Simulation summary

LiMgP (P-43m, No. 215) by HSEsol → calculated band gap 2.2 eV [lab value: LiMgP (cubic MgAgAs type (C1b, half-Heusler), F-43m): band gap = 2.3 eV (powder, 300 K, UV-Vis diffuse reflectance)]